Computed values

WCo3Si5 in I-4m2 by PET-OMat-S (machine-learned potential) → bulk elastic modulus 175 GPa
Nb4PbC2 in R-3m, on the lattice of Nb4GaC2 by DFT-r2SCAN → ⟨d_NN⟩ 2.272 Å, average of the 12 shortest interatomic distances from the Pb site 3.050 Å
Mo4WAl in C2/m, -2% biaxial strain in the (001) plane by DFT-r2SCAN → volume per atom 15.1 Å³/atom
C46H26Br6N8O12 in P-1, at 1 GPa by HSE06+D3(BJ) → calculated E_g^dir 2.240 eV
K3CeAs2S8 in P21/c, on the lattice of K3CeP2S8 by HSEsol → largest on-site spin moment 0.968 μB
Ba5Hf4O13 in I4/mmm, +2% uniaxial strain along [001], other dimensions held by CHGNet 0.3.0 (machine-learned potential) → strain energy per atom 3.832 meV per atom, uniaxial normal stress (compression negative) 3.718 GPa
Ge6SSe4Te in Cm, at 3 GPa by DFT-HSE06 → lattice constant a 21.16 Å, b-axis lattice constant 3.902 Å, lattice parameter c 6.737 Å, volumetric mass density 5.727 g/cm3, ⟨d_NN⟩ 2.599 Å, shortest S nearest-neighbour distance 2.501 Å
C16H22Br6F2N2Sn in P-1 by DFT (LDA) → volume per atom 11.3 Å³/atom [experiment: volume = 12.91 Å³/atom (296 K, diffraction)]
K2AlInSb2 in Cm by TPSSh → volume per atom 35.1 Å³/atom
Au8In in I4/mmm, on the lattice of Pd8In by MS-B86bl (remark: doubtful) → electronic density of states near the Fermi level (within about 0.2 eV) 0.299 states/eV per atom
MgCdGe2O4 in Pmm2 by DFT-r2SCAN → E_f -1.44 eV atom⁻¹
NiO in Fm-3m, spins ferromagnetic by DFT-PBEsol (remark: doubtful) → E_f -0.51 eV atom⁻¹ [experiment: NiO (Fm-3m): formation enthalpy = -240.6 kJ/mol (298 K, composition NiO1.005)]
CsNa2Cl3 in P-3m1 by DFT (LDA) (remark: without LO-TO splitting) → ω_max(Γ) 232 cm-1
FrAgSnCl2F4 in C2, -0.8% biaxial strain in the (001) plane by DFT-HSE06 → calculated E_g^dir 4.365 eV
Fr3HBr2 in P-3m1 by DFT-PBEsol (remark: without LO-TO splitting) → ω_max(Γ) 520 cm-1
VPt2S6 in P-3m1, at 2 GPa by rev-vdW-DF2 → magnetization M 0.13 Bohr magnetons per atom
Al4Ge4Te3S in Pm, on the lattice of Ga4Ge4Te3S by rev-vdW-DF2 → hole eff. mass (directional harmonic avg.) 0.352 mₑ
V3C in Cmcm by mBEEF → calculated electronic band gap 0.00 eV
KSc2Cl6 in P-31m by DFT-PBEsol → volume per atom 27.9 Å³/atom
WSSe in P3m1, +0.75% biaxial strain in the (0001) plane by HSE06+D3 → calculated E_g^dir 1.077 eV, hole eff. mass (directional harmonic avg.) 0.774 mₑ, strain energy per atom 1.772 meV per atom, average of the two in-plane principal stresses (tension taken as positive) 2.066 GPa [experiment: WSSe (alloy, P63/mmc): optical gap = 1.77 eV (1 layer, micro-photoluminescence peak)]
MnGa2BiO8 in Cmmm by DFT-PBEsol → volume per atom 10.6 Å³/atom
Ca2LuRuO6 in C2/m by DFT-PBEsol → calculated electronic band gap 0.00 eV
LuCr2AlO6 in R3 by DFT-r2SCAN (remark: doubtful) → hole eff. mass (directional harmonic avg.) 4.989 mₑ
β-acetonitrile (C2H3N) in Cmc21 by HSE12 → calculated electronic band gap 8.69 eV